formula	space group	case	experimental value	functional	remark	result
Sn5Si3Ge2	Cm	-	-	HSE06	doubtful: it includes the strain energy of another functional's geometry	energy relative to the composition-weighted average of SnGe and SnSi in their Cm forms 7.871 meV per atom
Si3GeSn2	#156	lead replacing silicon (PbSi) (site 5 of 6), site fraction 1/18	-	optB86b-vdW	-	density of states N(E) averaged over approximately EF ± 0.4 eV 0.202 states/eV per atom
magnesium metasilicate ilmenite	-	bromine replacing oxygen (BrO), Br doping level: 2.38%	undoped MgSiO3 (enstatite, Pbca): band gap = 8.8 eV (300 K, normal-incidence specular reflectance)	WC	-	calculated maximum gap around the Fermi energy 3.804 eV; calculated E_gap (HOMO-LUMO) 0.854 eV
Mo2VReTe8	Pmm2	Br substituting for Te (next to 2 Mo and 1 Re), 6.25% Br	-	HSE06	doubtful	net spin magnetisation per cell 0.898 μB; max. atomic spin moment ms 1.639 μB
chalcopyrite zinc tin diarsenide	-	silicon replacing arsenic (SiAs), site fraction 1/16	-	r²SCAN	-	substitution energy 1.45 eV
Hf4AlP(100) surface	#97	slab thickness = 13.1 Å	-	r²SCAN	-	surface energy σ 2.50 J/m2
rubidium copper trichloride(100) surface	#139	slab thickness = 6.8 Å	-	LDA	doubtful: it includes the strain energy of another functional's geometry	surface energy σ 0.31 J/m2
Pd2AgSn4	R-3m	(10-11) surface, 11.2 Å film	-	r²SCAN+D3(BJ)	-	work function φ 4.39 eV
Mg2PN3	#36	selenium replacing nitrogen (SeN) (next to 2 P), site fraction 1/18	undoped Mg2PN3 (Cmc21): band gap = 5.0 eV (powder, diffuse reflectance)	DD-RSH-CAM	-	calculated maximum gap around the Fermi energy 3.079 eV; calculated E_gap (HOMO-LUMO) 1.970 eV; net spin magnetisation per cell 1 μB; max. atomic spin moment ms 0.165 μB
Sr2RhGa6(10-10) surface	#164	slab thickness = 20.8 Å	-	PET-MAD-S 1.6 (machine-learned potential)	-	surface energy σ 0.57 J/m2
PdZn8(100) surface	#139	slab thickness = 8.1 Å	-	LDA	doubtful	density of states N(E) averaged over approximately EF ± 0.2 eV 0.337 states/eV per atom
Pt2AgIrCu4Al12	#8	-	-	PBEsol	-	mass per unit volume 6.859 g/cm3; mean nearest-neighbor separation 2.487 angstrom; a-axis length 21.55 angstrom; lattice parameter b 4.175 angstrom; unit-cell parameter c 7.242 angstrom; conventional unit-cell parameter β 109.5 °